Simulation summary

## chalcopyrite ZnSiN2, +2% biaxial strain in the (110) plane
LDA results
strain energy Es: 11.30 meV per atom
⟨σ∥⟩ (tension positive): 8.857 GPa

## Ta2Mo5 (space group I4/mmm, No. 139)
PBEsol results
volume per atom: 15.9 Å^3/atom

## CuBC4N4 (space group P-43m, No. 215), -1.5% uniaxial strain along [001]
r²SCAN results
wavenumber of the lowest-lying optical phonon at the Brillouin zone centre (negative if imaginary): 80.91 1/cm
⟨ε∞⟩: 3.124
n∞ (orientational average): 1.767
ne − no: -0.016

## SnPb3Te4 (space group Pm-3m)
PET-OMAD-S (machine-learned potential) results
volume per atom: 32.9 Å^3/atom

## Cu2ZrP2 (space group P-3m1), +1.5% uniaxial strain along [0001]
HSE06 results
volume per atom: 15.7 Å^3/atom

## Sb2S2Se (space group R-3m, No. 166), at 4.5 GPa
optPBE-vdW results
volume per atom: 24.0 Å^3/atom

## MgCdPd3Si (space group R3m, No. 160)
PBEsol results
bulk elastic modulus: 141 GPa

## Ta4CuGa (space group I422, No. 97)
PET-OMat-S (machine-learned potential) results
heat of formation: -0.08 eV/atom

## BaSBr (space group Immm, No. 71)
MS2 results
theoretical minimum direct energy gap: 2.776 eV

## Ge4SF6 (space group R3, No. 146)
SevenNet-l3i5+D3(BJ) (machine-learned potential) results
heat of formation: -1.78 eV/atom

## B7N6P (space group R3m)
PET-OMat-S (machine-learned potential) results
bulk elastic modulus: 309 GPa

## Ag2SbOF5 (space group Imm2, No. 44)
evGW0@r²SCAN results
theoretical bandgap: 4.83 eV

## CoGa2Se4 (space group I-42m), +1.5% biaxial strain in the (001) plane
LDA results
net magnetization: 0.00 μB/atom

## Hf3N4 (space group C2/m, No. 12)
PBEsol results
remark: without LO-TO splitting
maximum zone-center phonon frequency (no LO-TO splitting): 764 1/cm

## Na2BrCl (space group P4/nmm, No. 129), 2 + 2 superlattice
HSE06+BSE results
BSE refractive index at 589 nm: 1.861

## MgMo2Rh3 (space group P4/mmm, No. 123)
PBEsol results
bulk elastic modulus: 208 GPa

## KSbO2 (space group C2/c)
PBEsol results
⟨ε∞⟩: 3.886
n∞ (orientational average): 1.971

## GaB2P2Sb (space group P3m1), at 10 GPa
SevenNet-l3i5 (machine-learned potential) results
volume per atom: 15.1 Å^3/atom

## Ge4SnSSe4 (space group R3m, No. 160), +2.25% uniaxial strain along [1-100], other dimensions held
HSE06 results
theoretical minimum direct energy gap: 0.709 eV
strain energy Es: 3.451 meV per atom
axial stress under uniaxial loading (tensile positive): 1.997 GPa

## CsRbCd2P2 (space group P4mm), -0.8% biaxial strain in the (001) plane
r²SCAN results
strain energy Es: 0.699 meV per atom
⟨σ∥⟩ (tension positive): -0.498 GPa

## Pt, +3% uniaxial strain along [001], other dimensions held
PBEsol results
average DOS within approximately ±0.2 eV of the Fermi level: 1.851 states/eV per atom
mean magnitude of the group velocity on the Fermi surface: 4.163 10⁵ m/s
ħω_p (directional average): 8.630 eV
basal-plane Drude plasma energy ħω_p: 8.647 eV
ωp ∥ c: 8.595 eV
direction-averaged ρλ: 3.546 10⁻¹⁶ Ω m²
experiment: unstrained Pt (Fm-3m): plasma energy = 5.1 eV, plasma energy = 5.15 eV (Drude fit by eye to infrared optical constants), plasma energy = 6.6 eV (300 K, infrared Drude fit)

## B2 RuAl (space group Pm-3m), -1% biaxial strain in the (110) plane
PET-MAD-S 1.6 (machine-learned potential) results
volume per atom: 13.1 Å^3/atom
experiment: unstrained RuAl (Pm-3m): volume = 13.39 Å³/atom (diffraction)

## Al2InP3 (space group P6_322, No. 182), -1.2% biaxial strain in the (10-10) plane
PET-OMAD-S (machine-learned potential) results
remark: without LO-TO splitting
maximum zone-center phonon frequency (no LO-TO splitting): 355 1/cm

## SrPdCd4 (space group P-6m2)
optB86b-vdW results
heat of formation: -0.33 eV/atom

## CoB (space group Cmcm)
LDA results
average DOS within approximately ±0.2 eV of the Fermi level: 0.340 states/eV per atom
mean magnitude of the group velocity on the Fermi surface: 3.317 10⁵ m/s

## Li2LaAlTe4 (space group P2/m, No. 10)
PBEsol results
VRH shear modulus G: 20.55 GPa
aggregate Young's modulus Y (VRH): 51.68 GPa
ν_VRH: 0.258
longitudinal sound speed in the polycrystalline material: 3.452 km s⁻¹
transverse acoustic velocity vT in polycrystalline form: 1.972 km s⁻¹
Debye characteristic temperature from elastic data: 217.2 K

## TiPtCuIn (space group F-43m, No. 216), on the lattice of TiNiCuIn
PET-OMat-S (machine-learned potential) results
wavenumber of the lowest-lying optical phonon at the Brillouin zone centre (negative if imaginary): 124.5 1/cm

## B1 TaC, -1.5% biaxial strain in the (110) plane
SCAN results
average DOS within approximately ±0.2 eV of the Fermi level: 0.294 states/eV per atom
mean magnitude of the group velocity on the Fermi surface: 10.01 10⁵ m/s

## TaCu (space group Pnma, No. 62)
PBEsol results
remark: without LO-TO splitting
maximum zone-center phonon frequency (no LO-TO splitting): 231 1/cm

## KRbRuO2Cl4 (space group I-4m2)
PBEsol results
maximum zone-centre vibrational frequency of the computational cell: 895.7 1/cm

## Ba2SrNa (space group P4mm)
vdW-DF3-opt1 results
average DOS within approximately ±0.2 eV of the Fermi level: 1.395 states/eV per atom
mean magnitude of the group velocity on the Fermi surface: 2.141 10⁵ m/s

## CuSn2GaO4 (space group C2/m), +3% uniaxial strain along [001], other dimensions held
HSE06 results
theoretical minimum direct energy gap: 2.498 eV
strain energy Es: 7.735 meV per atom
axial stress under uniaxial loading (tensile positive): 5.518 GPa